Computed values

crystal, space group, system, measured, method, remark, result
HfTiSiGe, Pm, -, -, PET-OMat-S (machine-learned potential), without LO-TO splitting, highest Γ-point phonon frequency 363 cm-1
LiCrS2, P-3m1, -, "ordered moment = 2.26 μB (powder, for Cr, neutron diffraction)", WC, not the ground state, maximum spin magnetic moment on a single atom 2.800 μ_B
WGeSi, I4mm, -, -, PET-MAD-S 1.6 (machine-learned potential), -, bulk modulus K 188 GPa
TiTaNb2N4, P3m1, -, -, r2SCAN+D3(BJ), -, formation energy from the elements -1.5 eV/atom
TlTi5S8, C2/m, +2.4% biaxial strain in the (001) plane, -, r²SCAN, "doubtful: the average over energy may be far from the value at the Fermi level itself, and can even change the other way", density of states N(E) averaged over approximately EF ± 0.4 eV 0.634 states/eV per atom
ScY3O6, P-3m1, -, -, PBE, doubtful, direction-averaged hole mass mh (harmonic mean) 2.496 m0
PbGeBr4, C2/m, -, -, PBE, -, volume 31 Å³ per atom
PdAu4, C2/m, +1.5% (010) biaxial strain, -, EAM (force field), -, volume 17 Å³ per atom